Simulation summary

In experiments on Cu2CeSi2 (I4/mmm), a = 4.103, c = 9.926 Å (ThCr2Si2 type, polycrystal, cast sample, <200 ppm Fe, X-ray Guinier powder). Calculations on tetragonal Cu₂CeSi₂ [I4/mmm, No. 139] with OFR2 yield a unit-cell parameter a of 4.051 Å and a lattice constant c of 9.707 Å.

Calculations on B27-TiB with rev-vdW-DF2 yield a magnetization M of 0.00 Bohr magnetons per atom.

With r2SCAN+D4, we obtain for rock-salt CsF [Fm-3m] a computed lowest direct bandgap of 6.22 eV.

When MgSiO3 (enstatite, Pbca) is measured, the band gap is 8.8 eV (300 K, normal-incidence specular reflectance). Calculations on ilmenite-type MgSiO₃ with optB88-vdW yield a computed lowest direct bandgap of 6.17 eV.

In experiments on Li2MoO6Te (P21/c), the volume is 12.17 Å³/atom (293 K, diffraction). With PBE, we obtain for monoclinic Li₂MoO₆Te [P2₁/c, No. 14] an atomic volume of 12.7 A^3/atom.

When OsAs2 (Pnnm) is measured, the volume is 16.82 Å³/atom (diffraction). Calculations on marcasite-type OsAs₂ with vdW-DF2 yield an atomic volume of 19.2 A^3/atom.

In the lab, FeF2 (P42/mnm) shows a bulk modulus of 100 GPa (rutile, single crystal, 298 K, isothermal, high-pressure X-ray diffraction). With rev-vdW-DF2, we obtain for rutile FeF₂ [P4₂/mnm, No. 136] a K_0 of 102 GPa.

Experimentally, AuSc (Pm-3m) has a formation enthalpy of -152 kJ/mol, or -0.789 eV/atom. With r2SCAN+D4, we obtain for cubic AuSc [Pm-3m, No. 221] a formation energy per atom of -0.86 eV per atom.

With revTPSS, we obtain for tetragonal U₃Si [I4/mcm, No. 140] a magnetization M of 0.00 Bohr magnetons per atom.

Measurements on FeGe (P213) find a Debye temperature of 390 K (cubic B20, single crystal, calorimetric, low-temperature specific heat). Calculations on B20 FeGe with BEEF-vdW yield a longitudinal acoustic velocity (v_L) of 5.40 km s⁻¹, a transverse sound velocity v_t of 3.11 km s⁻¹ and a Debye temperature θ_D of 438 K.

As measured, SnCsCl3 (Pm-3m) has a = 5.504 Å (diffraction). Calculations on cubic perovskite SnCsCl₃ with r2SCAN yield a unit-cell parameter a of 5.568 Å.

When CuBr (F-43m) is measured, the zone-centre LO phonon is 170 cm⁻¹ (zincblende, 40 K). With revPBE, we obtain for gamma-CuBr a highest Γ-point phonon frequency including LO-TO splitting of 134 1/cm and a zone-center LO phonon frequency of 134 1/cm.

In experiments on Cr2Ca3Si3O12 (Ia-3d), the C44 is 84 GPa (uvarovite, garnet, single crystal, 298 K). With HSEsol, we obtain for uvarovite (Cr₂Ca₃Si₃O₁₂) a C33 of 324 GPa, a C44 of 89.1 GPa and a C66 of 89.1 GPa.

In the lab, Sc (P63/mmc) shows a shear modulus of 29.4 GPa (298 K), a Young's modulus of 75.5 GPa (hcp, polycrystal, 296 K), a Poisson's ratio of 0.28 (α), a C11 of 99.3 GPa (single crystal), a C12 of 39.7 GPa (295 K, measured values compiled by Hearmon) and a C13 of 29.4 GPa (hcp, single crystal, 298 K). Calculations on alpha-Sc with B3LYP yield a shear modulus of a randomly oriented polycrystal of 37.5 GPa, a tensile modulus (isotropic) of 92.5 GPa, a polycrystalline Poisson's ratio ν of 0.234, a C11 of 109 GPa, a C12 of 46.2 GPa and a C13 of 20.6 GPa.

When Co2ZnO4 (Fd-3m) is measured, the optical gap is 2.26 eV (film, optical transmission). Calculations on spinel Co₂ZnO₄ (structure optimized with r2SCAN+U) with B3LYP yield a computed lowest direct bandgap of 4.16 eV.

In experiments on Pb5S2I6 (C2/m), the optical gap is 2.0 eV (approximate value, reflection spectra). With DD-RSH-CAM with spin-orbit coupling, we obtain for Pb5S2I6 [C2/m] (on the r2SCAN+rVV10 structure) a computed lowest direct bandgap of 2.31 eV.

In the lab, SnTe (Fm-3m) shows a shear modulus of 20.8 GPa (isotropic average of measured elastic constants), a Young's modulus of 51.2 GPa (ultrasonic pulse echo), a Poisson's ratio of 0.267 (isotropic average of measured elastic constants), a C11 of 109.3 GPa (cubic, 293 K) and a C12 of 7.5 GPa (298 K). Calculations on rock salt SnTe with PBE0 yield a shear modulus of a randomly oriented polycrystal of 30.1 GPa, a tensile modulus (isotropic) of 73.4 GPa, a polycrystalline Poisson's ratio ν of 0.219, a C11 of 126 GPa, a C12 of 2.2 GPa and a C13 of 2.2 GPa.

Measurements on MoSe2 (P63/mmc) find a = 3.292, c = 12.936 Å (X-ray diffraction). Calculations on 2H-MoSe₂ with r2SCAN yield a lattice constant c of 13.652 Å.

In experiments on Ni2ZrSn (Fm-3m), a = 6.266 Å (diffraction). Calculations on Ni2ZrSn [Fm-3m] with AM05 yield a unit-cell parameter a of 6.222 Å.

Calculations on cubic perovskite CaCsCl₃ [Pm-3m, No. 221] with PBE yield a computed electronic band gap of 5.35 eV.

As measured, Sn2Co3S2 (R-3m) has a = 5.364, c = 13.166 Å (298 K, neutron powder diffraction). With r2SCAN0, we obtain for rhombohedral Sn₂Co₃S₂ [R-3m, No. 166] a unit-cell parameter a of 5.477 Å and a lattice constant c of 13.372 Å.

When TaB2 (P6/mmm) is measured, the shear modulus is 228 GPa (powder) and the Young's modulus is 551 GPa (powder). Calculations on AlB2-type TaB₂ with HSEsol yield a shear modulus of a randomly oriented polycrystal of 230 GPa, a tensile modulus (isotropic) of 561 GPa, a polycrystalline Poisson's ratio ν of 0.222, a C11 of 668 GPa, a C12 of 146 GPa and a C13 of 222 GPa.

Experiment gives Pt2Pr (Fd-3m) a = 7.711 Å (MgCu2 type). Calculations on C15 Pt₂Pr with PBE0 yield a unit-cell parameter a of 7.772 Å.

Calculations on cubic Eu₃S₄ [I-43d, No. 220] with PBE0 yield a Eu spin moment of 6.37 μB.

In the lab, MoO2 (P21/c) shows a volume of 10.83 Å³/atom (diffraction). Calculations on monoclinic MoO2 [P21/c] with r2SCANh yield an atomic volume of 10.9 A^3/atom.

With r2SCAN+D4, we obtain for monoclinic NbInO₄ [P2/c, No. 13] a formation energy per atom of -2.56 eV per atom.

Experimentally, V2Ni3O8 (Cmce) has an ordered moment of 2.28 μB (single crystal, for Ni, 0.1 K, single-crystal neutron diffraction). With rev-vdW-DF2, we obtain for orthorhombic V₂Ni₃O₈ [Cmce, No. 64] a Ni spin moment of 1.45 μB.

Experiment gives CsH (Fm-3m) a volume of 32.40 Å³/atom (diffraction). Calculations on rock-salt CsH [Fm-3m] with r2SCAN+rVV10, at 300 K with vibrations yield an atomic volume of 32.7 A^3/atom.

In the lab, ZrCl3 (C2/m) shows a volume of 40.84 Å³/atom (diffraction). With LDA, we obtain for hexagonal ZrCl₃ [P6₃/mcm, No. 193] an atomic volume of 24.5 A^3/atom.

As measured, Ru3Sn7 (Im-3m) has a = 9.351 Å (Ir3Sn7 type (D8f)). With PBE0, we obtain for Ru3Sn7 [Im-3m] a unit-cell parameter a of 9.340 Å.

As measured, Be3Al2Si6O18 (P6/mcc) has a = 9.215, c = 9.192 Å (beryl). Calculations on Be3Al2Si6O18 [P6/mcc] with MS2 yield a unit-cell parameter a of 9.209 Å and a lattice constant c of 9.204 Å.

Experiment gives WSi2 (I4/mmm) a = 3.211 Å. Calculations on C11b WSi₂ with BEEF-vdW yield a unit-cell parameter a of 3.222 Å and a lattice constant c of 7.858 Å.